DFT results

ThB$_{12}$ (space group Fm$\bar{3}$m) was studied in r2SCAN, where its formation energy equals -0.26 eV per atom.

Be$_5$Te$_3$Se$_2$ (space group I$\bar{4}$m2) was studied in r2SCAN, where its formation energy equals -0.62 eV per atom.

Al$_2$NiO$_4$ (space group Pnma) was studied in r²SCAN+U, where its formation energy equals -2.74 eV per atom. Experimentally, Al2NiO4 (Fd-3m) has a formation enthalpy of -459.25 kcal/mol (298 K).

FeGa (space group P6/mmm) was studied in r2SCAN, where its formation energy equals -0.12 eV per atom.

Within r²SCAN+rVV10, PbCs$_2$Te$_3$ (space group C2/m) is found to have a formation energy of -0.77 eV per atom.

ScF3 (space group Pm-3m) was studied in r2SCAN, where its formation energy equals -4.26 eV per atom. As measured, it has a formation enthalpy of -1629.2 kJ/mol (298 K).

Within r²SCAN0, Sc$_4$Sr$_3$O$_9$ (space group R3) is found to have a formation energy of -3.57 eV per atom.

TiS (space group P$\bar{6}$m2) was studied in r2SCAN, where its formation energy equals -1.65 eV per atom. Experimentally, TiS (P63/mmc) has a formation enthalpy of -269.8 kJ/mol (thermochemical tables of Kubaschewski et al.).

PdNbSi (space group Pnma) was studied in LDA, where its formation energy equals -0.77 eV per atom.

In$_5$ScLu$_6$O$_{18}$ (space group Cm) was studied in r²SCANh, where its formation energy equals -3.01 eV per atom.

Within r2SCAN, Ho4BiS2 (space group Cmcm) is found to have a formation energy of -1.61 eV per atom.

Within r2SCAN, Zr$_{63}$Li (space group Im$\bar{3}$m) is found to have a formation energy of 0.11 eV per atom.